| Formula | Symmetry | System | Functional | Result | lab value |
|---|---|---|---|---|---|
| YIrAl | P-62m, hexagonal | - | DFT (r2SCAN) | volume 19.1 Å³ per atom | - |
| LiRhS2 | P-3m1, trigonal | - | DFT (r2SCAN) | lattice thermal conductivity along a at 300 K by the Boltzmann equation in r2SCAN 14.57 W/(m K); lattice thermal conductivity along b at 300 K by the Boltzmann equation in r2SCAN 14.57 W/(m K); lattice thermal conductivity along c at 300 K by the Boltzmann equation in r2SCAN 1.79 W/(m K); free path beyond which half of the heat is carried at 300 K by the Boltzmann equation in r2SCAN 26.9 nm; mean lattice thermal conductivity with one isotope of each element at 300 K by the Boltzmann equation in r2SCAN 10.42 W/(m K); share of the heat-carrying phonons' scattering that is by four-phonon collisions in r2SCAN at 300 K 12.9 % | - |
| SrAl4O7 | C2/c, monoclinic | - | DFT (r2SCAN) | lattice thermal conductivity in its best direction at 600 K by the Boltzmann equation in r2SCAN 5.94 W/(m K) | - |
| YPt2 | Fd-3m | - | DFT (r2SCAN) | spin polarisation of the current, negative for the minority spin 0.00 %; lowest plasma frequency of any direction 3.74 eV; highest plasma frequency of any direction 3.74 eV; resistivity times mean free path 17.8 10⁻¹⁶ Ω m²; resistivity times mean free path, along the best axis 17.8 10⁻¹⁶ Ω m²; resistivity times mean free path, along the worst axis 17.8 10⁻¹⁶ Ω m² | - |
| Y3Ge5 | Fdd2 | - | r2SCAN, from the optical spectrum | plasma energy of the free electrons 2.66 eV | - |
| CdInSbTe | Pmm2, orthorhombic | - | HSEsol | net magnetic moment 0.00 μB per atom | - |
| LiMnVO4 | P4122, tetragonal | - | r2SCAN+U | largest atomic moment 4.12 μB; magnetisation 0.00 T; lead of parallel spins over the best other order -14 meV per magnetic atom | - |
| Ti3C2P | P63/mmc, hexagonal | - | isotropic Eliashberg theory in r2SCAN | superconducting temperature by isotropic Eliashberg theory in r2SCAN, with any correction for spin-orbit coupling 0.4 K | - |
| zircon-type ScVO4 | I41/amd | - | hybrid DFT (HSE06) | computed least direct gap 4.25 eV; density 3.79 g/cm³; energy above competing phases -18 meV/atom | optical gap 3.49 eV (77 K, lowest band of the luminescence excitation spectrum), density 3600 kg/m³ |
| LaAgIn5 | P4/mmm, tetragonal | - | r2SCAN+rVV10 | density 7.68 g/cm³; energy above competing phases 13 meV/atom; cohesive energy 3.31 eV/atom; states at Fermi level 0.43 per eV per atom | - |
| Y2B4C | Pbam, orthorhombic | - | Meep, on r2SCAN | wire-grid extinction ratio at 365 nm 20.6 dB; wire-grid transmittance at 365 nm 66 % | - |
| wolframite InTaO4 | P2/c | - | QSGW | least direct gap by QSGW 7.08 eV | - |
| AgZnGaPo3 | Cm, monoclinic | (010) facet | r2SCAN+rVV10 | surface energy 0.32 J/m² | - |
| K2TlGdI6 | C2, monoclinic | - | r2SCAN+rVV10 | largest longitudinal piezoelectric strain coefficient 5.6 pC/N; largest longitudinal piezoelectric stress coefficient 0.09 C/m²; largest transverse coefficient e31,f of a clamped film 0.06 C/m²; hydrostatic piezoelectric coefficient 0.9 pC/N; least principal strain coefficient in a field along the polar axis -3.0 pC/N | - |
| Ti3GaC2 | P63/mmc, hexagonal | spin-orbit: if heavy | DFT (r2SCAN) | phonon-limited resistivity at 300 K along the best direction in r2SCAN, with any correction for spin-orbit coupling 13.54 μΩ cm; ratio of the highest to the lowest resistivity by direction in r2SCAN, with any correction for spin-orbit coupling 5.45; phonon-limited resistivity at 77 K by Ziman's formula in r2SCAN, with any correction for spin-orbit coupling 2.32 μΩ cm; rise of the phonon-limited resistivity with temperature at 300 K in r2SCAN, with any correction for spin-orbit coupling 0.415 % per K; Drude lifetime of the electrons at 300 K in r2SCAN, with any correction for spin-orbit coupling 20.5 fs; plasma energy in r2SCAN, with any correction for spin-orbit coupling 3.58 eV | - |
| CuAu-ordered CuInS2 | P-4m2 | (001) surface | DFT (r2SCAN) | surface energy 0.33 J/m² | - |